Computed values

When chalcopyrite CuGaSe2 (under biaxial strain of +1.2% in the (001) plane) is calculated with r²SCAN, the lattice constant a is 5.678 Å, the lattice constant c is 10.95 Å, the density is 5.482 g/cm³, the mean distance to the nearest neighbour is 2.425 Å, the shortest distance from Ga to its first shell of neighbours is 2.438 Å and the longest distance from Ga to its first shell of neighbours is 2.438 Å. In the lab, unstrained CuGaSe2 (I-42d) shows a = 5.618 Å. In the lab, unstrained CuGaSe2 (chalcopyrite, I-42d) shows a density of 5.57 g/cm³ (298 K).
When GaAlSb2 (Pm) (-1.6% uniaxial strain along [010]) is calculated with GGA-PBEsol, the lattice constant a is 7.546 Å, the lattice constant b is 4.286 Å, the lattice constant c is 10.65 Å, the density is 4.920 g/cm³, the mean distance to the nearest neighbour is 2.646 Å and the shortest distance from Ga to its first shell of neighbours is 2.640 Å.
When calcite-type CrBO3 (without spin polarization) is calculated with GGA-PBEsol, the lattice constant a is 4.517 Å, the lattice constant c is 13.98 Å, the density is 4.467 g/cm³ and the mean distance to the nearest neighbour is 1.500 Å. When CrBO3 (R-3c) is measured, a = 4.573, c = 14.23 Å (diffraction).
When Ag5PS4Cl2 (No. 38) (+2% strain applied along the [001] axis) is calculated with GGA-PBEsol, the lattice constant a is 7.251 Å, the lattice constant b is 11.03 Å, the lattice constant c is 6.191 Å, the density is 5.161 g/cm³, the mean distance to the nearest neighbour is 2.319 Å and the shortest distance from Ag to its first shell of neighbours is 2.457 Å. Measurements on Ag5PS4Cl2 (Amm2) find a = 7.409, b = 11.143, c = 6.258 Å (diffraction, on the paper's own axes).
When ordered NbMoS0.5Se3.5 (No. 156) (-0.8% strain applied along the [1-100] axis) is calculated with PBE+D3(BJ), the lattice constant a is 3.315 Å, the lattice constant c is 25.06 Å, the density is 6.670 g/cm³, the mean distance to the nearest neighbour is 2.531 Å, the shortest distance from Se to its first shell of neighbours is 2.529 Å and the longest distance from Se to its first shell of neighbours is 2.591 Å.
When δ-WN (P-6m2) (+1.2% uniaxial strain along [1-100]) is calculated with GGA-PBE, the lattice constant a is 2.892 Å, the lattice constant c is 2.903 Å, the density is 15.73 g/cm³, the mean distance to the nearest neighbour is 2.205 Å, the shortest distance from N to its first shell of neighbours is 2.205 Å and the longest distance from N to its first shell of neighbours is 2.215 Å. As measured, unstrained WN (hexagonal, P-6m2) has a density of 15940 kg/m³. As measured, unstrained WN (simple hexagonal, P-6m2) has a = 2.893, c = 2.826 Å (298 K).
We ran GGA-PBE on Cu2InAlO4 (P-3m1) (at 3 GPa) and found that its lattice constant a is 3.079 Å, its lattice constant c is 11.64 Å, its density is 5.781 g/cm³, its mean distance to the nearest neighbour is 1.910 Å, its shortest distance from O to its first shell of neighbours is 1.854 Å and its longest distance from O to its first shell of neighbours is 1.996 Å.
We ran GGA-PBEsol on Pb3Se2Te (No. 164) (under biaxial strain of +1.5% in the (0001) plane) and found that its lattice constant a is 4.456 Å, its lattice constant c is 10.58 Å, its density is 8.277 g/cm³, its mean distance to the nearest neighbour is 3.097 Å, its shortest distance from Se to its first shell of neighbours is 3.074 Å and its longest distance from Se to its first shell of neighbours is 3.079 Å.
When TaNbTe4 (P-6m2) (+1% biaxial strain in the (0001) plane) is calculated with rev-vdW-DF2, the lattice constant a is 3.699 Å, the lattice constant c is 13.82 Å, the density is 7.952 g/cm³, the mean distance to the nearest neighbour is 2.811 Å, the shortest distance from Ta to its first shell of neighbours is 2.810 Å and the longest distance from Ta to its first shell of neighbours is 2.810 Å.
When Pd3Nb2Se8 (No. 55) (under biaxial strain of -1.2% in the (010) plane) is calculated with GGA-PBE, the lattice constant a is 11.10 Å, the lattice constant b is 15.69 Å, the lattice constant c is 3.569 Å, the density is 6.076 g/cm³, the mean distance to the nearest neighbour is 2.492 Å and the shortest distance from Se to its first shell of neighbours is 2.464 Å.
When Sn6PbSi3 (No. 8) (-3% strain applied along the [100] axis) is calculated with r²SCAN, the lattice constant a is 22.17 Å, the lattice constant b is 4.437 Å, the lattice constant c is 6.344 Å, the density is 5.531 g/cm³, the mean distance to the nearest neighbour is 2.577 Å and the shortest distance from Pb to its first shell of neighbours is 2.694 Å.
When SnGeO4 (Pnc2) is calculated with r²SCAN, the lattice constant a is 5.007 Å, the lattice constant b is 4.558 Å, the lattice constant c is 5.541 Å, the density is 6.705 g/cm³, the mean distance to the nearest neighbour is 1.894 Å and the shortest distance from O to its first shell of neighbours is 1.858 Å.
We ran r²SCAN on HfTi2NbSi8 (No. 6) and found that its lattice constant a is 7.124 Å, its lattice constant b is 3.592 Å, its lattice constant c is 7.196 Å, its density is 5.509 g/cm³, its mean distance to the nearest neighbour is 2.512 Å and its β of the conventional cell is 104.4 °.
When Nb2MoRu9 (No. 123) (under biaxial strain of -3% in the (110) plane) is calculated with r²SCAN, the lattice constant a is 3.844 Å, the lattice constant c is 11.26 Å, the density is 11.91 g/cm³, the mean distance to the nearest neighbour is 2.645 Å, the shortest distance from Mo to its first shell of neighbours is 2.645 Å and the longest distance from Mo to its first shell of neighbours is 2.790 Å.
We ran GGA-PBEsol on Ag3Cu3Sn2 (No. 25) (under biaxial strain of -1% in the (001) plane) and found that its lattice constant a is 4.445 Å, its lattice constant b is 5.743 Å, its lattice constant c is 5.030 Å, its density is 9.720 g/cm³, its mean distance to the nearest neighbour is 2.728 Å and its shortest distance from Ag to its first shell of neighbours is 2.719 Å.
We ran GGA-PBEsol on Ga2NP (No. 156) (under biaxial strain of -1.5% in the (0001) plane) and found that its lattice constant a is 3.450 Å, its lattice constant c is 5.882 Å, its density is 5.051 g/cm³, its mean distance to the nearest neighbour is 2.053 Å, its shortest distance from N to its first shell of neighbours is 1.953 Å and its longest distance from N to its first shell of neighbours is 2.067 Å.
When BaCaLuAsO6 (P42/mmc) is calculated with GGA-PBE, the lattice constant a is 5.710 Å, the lattice constant c is 8.047 Å, the density is 6.623 g/cm³, the mean distance to the nearest neighbour is 2.093 Å, the shortest distance from As to its first shell of neighbours is 1.865 Å and the longest distance from As to its first shell of neighbours is 1.874 Å.
When Ca2TiPtO6 (No. 12) (under biaxial strain of -1% in the (010) plane) is calculated with GGA-PBEsol, the lattice constant a is 9.787 Å, the lattice constant b is 3.068 Å, the lattice constant c is 7.275 Å, the density is 6.372 g/cm³, the mean distance to the nearest neighbour is 2.038 Å and the shortest distance from Ti to its first shell of neighbours is 1.908 Å.
When TaMo3S4Se4 (No. 156) is calculated with rev-vdW-DF2, the lattice constant a is 3.270 Å, the lattice constant c is 25.26 Å, the density is 6.480 g/cm³, the mean distance to the nearest neighbour is 2.493 Å, the shortest distance from Ta to its first shell of neighbours is 2.571 Å and the longest distance from Ta to its first shell of neighbours is 2.573 Å.
When ordered NbAs0.5P0.5 (No. 7) (under biaxial strain of -1.5% in the (001) plane) is calculated with GGA-PBEsol, the lattice constant a is 4.711 Å, the lattice constant b is 9.412 Å, the lattice constant c is 6.271 Å, the density is 7.521 g/cm³, the mean distance to the nearest neighbour is 2.509 Å and the shortest distance from As to its first shell of neighbours is 2.543 Å.
When Tb8CoGa3 (P63mc) is calculated with GGA-PBE, the lattice constant a is 10.07 Å and the lattice constant c is 6.961 Å.
We ran GGA-PBEsol on ordered Hf0.5Ti0.5WMo (No. 44) (under biaxial strain of +2% in the (001) plane) and found that its lattice constant a is 5.333 Å, its lattice constant b is 5.403 Å, its lattice constant c is 7.278 Å, its density is 12.45 g/cm³, its mean distance to the nearest neighbour is 2.762 Å and its shortest distance from W to its first shell of neighbours is 2.625 Å.
When NiAs-type MoN (P63/mmc) (+0.75% biaxial strain in the (0001) plane) is calculated with GGA-PBEsol, the lattice constant a is 2.847 Å, the lattice constant c is 5.619 Å, the density is 9.260 g/cm³, the mean distance to the nearest neighbour is 2.162 Å, the shortest distance from N to its first shell of neighbours is 2.162 Å and the longest distance from N to its first shell of neighbours is 2.162 Å. Experimentally, unstrained MoN (hexagonal) has a density of 9.2 g/cm³ (298 K).
When SnPb7 (No. 25) (pressurized to 2 GPa) is calculated with GGA-PBEsol, the lattice constant a is 4.812 Å, the lattice constant b is 9.572 Å, the lattice constant c is 6.630 Å, the density is 8.533 g/cm³, the mean distance to the nearest neighbour is 2.899 Å and the mean distance from the Pb site to its 4 nearest neighbours is 2.923 Å.
When W2MoSnS8 (No. 187) is calculated with rev-vdW-DF2, the lattice constant a is 3.273 Å, the lattice constant c is 24.54 Å, the density is 6.118 g/cm³ and the mean distance to the nearest neighbour is 2.460 Å.
We ran PBE+U on Mg2Mn3O8 (Pmn21) and found that its lattice constant a is 5.850 Å, its lattice constant b is 4.970 Å and its lattice constant c is 9.460 Å.
We ran GGA-PBEsol on In2AlP3 (No. 119) and found that its lattice constant a is 4.053 Å, its lattice constant c is 17.20 Å, its density is 4.108 g/cm³ and its mean distance to the nearest neighbour is 2.459 Å.
When Pt6STe5 (No. 8) is calculated with GGA-PBEsol, the lattice constant a is 6.748 Å, the lattice constant b is 11.67 Å, the lattice constant c is 6.986 Å, the density is 11.76 g/cm³, the mean distance to the nearest neighbour is 2.506 Å and the β of the conventional cell is 109.2 °.
When simple cubic Ge is calculated with GGA-PBE, the lattice constant a is 2.711 Å, the density is 6.053 g/cm³ and the mean distance to the nearest neighbour is 2.711 Å. Measurements on Ge (diamond cubic, Fd-3m) find a density of 5.323 g/cm³ (293 K).
When SmPd2Ga2 (No. 139) (under biaxial strain of +2% in the (110) plane) is calculated with LDA, the lattice constant a is 4.068 Å, the lattice constant c is 11.04 Å, the density is 9.147 g/cm³, the mean distance to the nearest neighbour is 2.618 Å, the shortest distance from Pd to its first shell of neighbours is 2.494 Å and the longest distance from Pd to its first shell of neighbours is 2.494 Å. Measurements on unstrained SmPd2Ga2 (I4/mmm) find a = 4.217, c = 10.414 Å (298 K, diffraction).
We ran GGA-PBEsol on IrCS4 (No. 14) (-1.5% strain applied along the [100] axis) and found that its lattice constant a is 6.833 Å, its lattice constant b is 5.677 Å, its lattice constant c is 5.718 Å, its density is 5.304 g/cm³, its mean distance to the nearest neighbour is 1.896 Å and its shortest distance from C to its first shell of neighbours is 1.570 Å.
When CaLaAlO4 (I4mm) (+2% biaxial strain in the (110) plane) is calculated with GGA-PBE, the lattice constant a is 3.749 Å, the lattice constant c is 12.62 Å, the density is 5.058 g/cm³, the mean distance to the nearest neighbour is 2.096 Å, the shortest distance from O to its first shell of neighbours is 1.884 Å and the longest distance from O to its first shell of neighbours is 2.359 Å.